DFT results

compound  symmetry  case  theory  result  measured
orthorhombic BGa₄Sb₅  Imm2  -  PET-OMAD-S (machine-learned potential)  lowest q = 0 optical phonon frequency ν_opt (minus sign if imaginary) 43.72 cm⁻¹; directionally averaged lattice thermal conductivity κL at 300 K 15.82 W m-1 K-1; average lattice thermal conductivity of the isotopically pure crystal at 300 K 16.07 W m-1 K-1  -
tetragonal Ag₃BaZn  I4mm  -  HISS  computed energy band gap 0.0 eV  -
tetragonal CdMgS₄Zn₂  P4̄2m  +2% (001) biaxial strain  HSE06+BSE  589 nm refractive index with excitonic contributions included 2.584  -
rhombohedral CaSe₃TeZn₃  R3m  -  DFT-HSE06  computed smallest direct gap 1.637 eV; directional harmonic mean hole mass ⟨1/mh*⟩⁻¹ 0.325 m0  -
trigonal BiBr₆CsPb  P312  cell parameters taken from CsPbBiCl₆  DFT-HSE06  computed smallest direct gap 3.828 eV  -
platinum  -  uniaxial [001] strain of +2%  WC  DOS near EF (about ±0.2 eV) 1.818 states/eV per atom; average Fermi velocity 4.222 10⁵ m/s; isotropically averaged Drude plasma energy 8.770 eV; in-plane Drude plasma frequency 8.783 eV; unscreened plasma frequency along c 8.744 eV; orientationally averaged ρλ figure of merit 3.504 10⁻¹⁶ Ω m²  unstrained Pt (Fm-3m): plasma energy 6.6 eV (300 K, infrared Drude fit), plasma energy 5.15 eV (Drude fit by eye to infrared optical constants)
orthorhombic Al₃As₂P  Imm2  -  MACE-MPA-0+D3(BJ) (machine-learned potential)  VRH shear modulus G 38.04 GPa; Young's modulus E in the Hill approximation 100.6 GPa; VRH Poisson's ratio 0.322; Vickers hardness (empirical model) 5.744 GPa; polycrystalline longitudinal sound velocity 6.608 km/s; isotropic aggregate VS 3.386 km/s  -
TlInPd2F6  Fm-3m  -  DFT (LDA)  isotropic aggregate VS 1.657 km/s; Debye characteristic temperature from elastic data 228.8 K  -
orthorhombic SiS2  Ibam  -1% uniaxial strain along [100]  DD-RSH-CAM  computed smallest direct gap 5.559 eV  -
orthorhombic barium aluminate  Ama2  -  DFT-PBEsol  enthalpy of formation -3.1 eV/atom  BaAl2O4 (P63): formation enthalpy -2324 kJ/mol, or -3.441 eV/atom (298 K, Kubaschewski's thermochemical tables)
monoclinic BrClFr₂I₄K₄  Cm  -  DFT-HSE06  computed energy band gap 4.6 eV  -
tetragonal NbV₃  P4/mmm  -  HISS+SOC  DOS near EF (about ±0.2 eV) 1.317 states/eV per atom; average Fermi velocity 4.497 10⁵ m/s  -